Q: What does r2SCAN meta-GGA give for RuRh [Pmma, orthorhombic]?
A: The atomic volume is 13.6 Å3/atom.

Task: estimate the DFT (PBEsol) result for Ra3BaO4 [Cmmm, orthorhombic] (fixed Ra3SrO4 cell) (remark: without LO-TO splitting).
Answer: highest phonon wavenumber at q = 0 (without LO–TO splitting) 393 cm-1

Measurements on Bi2Te2Se (R-3m) find a highest zone-centre phonon of 154.6 cm⁻¹ (ordered tetradymite, quintuple layers Te-Bi-Se-Bi-Te, single crystal, 10 K, Raman scattering).
Task: estimate the GFN1-xTB (tight binding) result for tetradymite-type Bi2Te2Se [R-3m, rhombohedral] (remark: without LO-TO splitting).
Answer: highest phonon wavenumber at q = 0 (without LO–TO splitting) 179 cm-1

When unstrained LiI (Fm-3m) is measured, the volume is 27.00 Å³/atom (diffraction).
Task: estimate the vdW-DF2 result for LiI [P-3m1] (+0.5% uniaxial strain along [1-100]).
Answer: atomic volume 34.6 Å3/atom